trigonal YAgSeS (No. 156), -1% biaxial strain parallel to (0001) / HSE06 / theoretical minimum direct band gap: 2.674 eV
trigonal CdHgZnTe₃ (No. 156) / M08-HX (remark: doubtful: differences from other cells or methods may come from unequal k-meshes, smearings or other settings) / theoretical minimum direct band gap: 3.345 eV
Li2O (P42/mnm), -3.6% biaxial strain in the (110) plane / PBEsol / theoretical minimum direct band gap: 3.251 eV
rhombohedral BaPH (No. 160) / HSE06 / theoretical minimum direct band gap: 1.994 eV
trigonal Cd₂Zn₄S₃Se₃ (No. 156), +0.5% biaxial strain parallel to (101̄0) / PBEsol / theoretical minimum direct band gap: 0.598 eV
Cs2Li2ThO4 (C2/m) / r2SCAN0 / theoretical minimum direct band gap: 6.191 eV
NaCl2 (I4/mmm) / HSE06 / theoretical minimum direct band gap: 4.301 eV
monoclinic CsRbOsO₂F₄ (No. 8), -1.5% biaxial strain parallel to (001) / B1WC / theoretical minimum direct band gap: 2.911 eV
triclinic BaAu₂SiTe₃Se (No. 1) / HSE06 / theoretical minimum direct band gap: 1.396 eV
hexagonal close-packed argon, at 4 GPa / HSE06+D3 / theoretical minimum direct band gap: 10.87 eV; vs experimental value: Ar (Fm-3m) at ambient pressure: band gap 14.2 eV (exciton series limit in absorption and reflection)
rhombohedral Mg₂Cd₃Se₃Te₂ (No. 160), under uniaxial strain of -3.6% in the [0001] direction, other dimensions fixed / B1WC / theoretical minimum direct band gap: 1.316 eV
monoclinic calcium gallate (CaGa₂O₄) (No. 11), same cell size and shape as CaAl₂O₄ / M05 / theoretical minimum direct band gap: 6.801 eV
tetragonal gallium nitride (GaN) (No. 136), at 8 GPa / evGW@r2SCAN / theoretical minimum direct band gap: 3.827 eV; vs experimental value: GaN (P63mc) at ambient pressure: band gap 3.5 eV (bulk)
cubic LiBa₄B₃N₆ (No. 229) / HSE06 / theoretical minimum direct band gap: 3.760 eV
K2O (P42/mnm) / N12 / theoretical minimum direct band gap: 0.742 eV
tetragonal NaPtPS₄ (No. 140), at 1.5 GPa / HSE06 / theoretical minimum direct band gap: 2.825 eV